DFT results

| crystal | symmetry | case | functional | remark | result | measured |
|---|---|---|---|---|---|---|
| hexagonal FeInO<sub>3</sub> | - | gap: HSE06, wavelength: 589, thickness: 200 | r2SCAN+U with independent particles and HSE06's gap | - | α(589 nm) 0.00 per μm; maximum theoretical power conversion efficiency (PCE) of a solar absorber layer 200 nm thick 2.4 %; independent-particle electronic dielectric constant 4.47; reciprocal dispersive power 15.8 | - |
| LaIrGe | I41md | - | r2SCAN | - | enthalpy of formation -0.9 eV atom⁻¹ | - |
| defect chalcopyrite HgAl<sub>2</sub>Te<sub>4</sub>(110) surface | - | - | r2SCAN | may be polar | surface energy 0.4 J m⁻² | - |
| Zr<sub>5</sub>Se<sub>4</sub> | #87 | - | phonons alone in r2SCAN, at 300 K | - | electronic mean free path ℓ at T = 300 K from r²SCAN, with any spin–orbit coupling correction included 2.7 nm; ρ<sub>ph</sub>(300 K) from r2SCAN with any SOC correction 100.95 micro-ohm cm | - |
| Zn<sub>3</sub>BeS<sub>4</sub> | #160 | - | r2SCAN | - | enthalpy of formation -1.0 eV atom⁻¹ | - |
| V<sub>6</sub>AlGe | #123 | - | r2SCAN | - | mean atomic volume 14 Å^3/atom | - |
| ZnFeF<sub>4</sub> | #65 | - | r2SCAN+U | without scattering by spins | BTE-calculated LTC along the a axis at 300 K using r2SCAN+U 6.26 W/(m K); b-axis lattice thermal conductivity κ<sub>l</sub> at T = 300 K from Boltzmann transport theory at the r²SCAN+U level 6.05 W/(m K); c-axis lattice thermal conductivity at 300 K from the Boltzmann transport equation with r2SCAN+U 8.61 W/(m K); lattice thermal conductivity along the most conductive direction at 300 K (BTE, r2SCAN+U) 8.61 W/(m K); average lattice thermal conductivity of the isotopically pure crystal at 300 K (BTE, r2SCAN+U) 7.01 W/(m K) | - |
| Mg<sub>3</sub>Hg<sub>2</sub>Se<sub>5</sub> | #5 | - | r2SCAN, of the electrons alone, at long wavelengths | - | birefringence δ 0.026; refractive index 2.442 | - |
| Y2Mn2O7 | Fd-3m | - | r2SCAN | - | computed lowest direct bandgap 2.12 eV | - |
| Ta<sub>3</sub>C<sub>2</sub>O | #12 | - | r2SCAN | - | r.m.s. velocity on the Fermi surface 5.69 10⁵ m/s; plasma energy along the a direction 2.94 eV; plasma frequency for light polarized along b 5.85 eV; plasma energy along the c direction 4.38 eV | - |
| MgBeTe<sub>2</sub> | #122 | - | Boltzmann equation in r2SCAN | - | κ<sub>L</sub>,max/κ<sub>L</sub>,min at 300 K (r2SCAN, BTE) 1.15; lowest directional κ<sub>L</sub> at 300 K (r2SCAN, phonon BTE) 14.56 W/(m K); mean relative phonon linewidth at 300 K (r2SCAN) 0.5 %; mean κ<sub>lat</sub> at T = 300 K obtained by solving the phonon Boltzmann equation with r2SCAN force constants 15.98 W/(m K) | - |
| ferroelectric LiTaO<sub>3</sub> | #161 | - | r2SCANh | - | computed lowest direct bandgap 5.28 eV; computed fundamental gap including spin–orbit effects 5.12 eV; mass per unit volume 7.51 g cm⁻³; formation energy ΔE<sub>cp</sub> relative to the most competing phases -39 meV per atom | smallest direct gap = 4.9 eV (298 K), band gap = 4.7 eV, density = 7.45 g/cm³ (3m, single crystal) |
| Mn<sub>4</sub>FeGe<sub>3</sub> | #162 | - | r2SCAN | - | total magnetic moment per atom 1.9 μB per atom | Mn0.8Fe0.2Ge0.6 (alloy, P63/mcm): saturation moment per atom = 1.469 μB (saturation moment per metal atom) |
| NaNdMo2O8 | I-4 | - | a fit to the RPA's screening (on r2SCAN's bands) | - | inverse range of the dielectric screening 1.37 Å⁻¹ | - |
| FeSi<sub>2</sub> | #64 | - | r2SCAN | - | enthalpy of formation -0.3 eV atom⁻¹ | formation enthalpy = -81.2 kJ/mol (β) |
| Ru<sub>3</sub>IrO<sub>8</sub> | #71 | - | r2SCAN | - | average interband ε<sub>2</sub> from 800 to 2500 nm 22.6; mean absorption cross section per unit volume of a small sphere in water at wavelengths from 700 to 1350 nm 9.1 μm² per μm³; mean absorption cross section per unit volume of a small sphere in water at wavelengths from 400 to 700 nm 20.3 μm² per μm³ | - |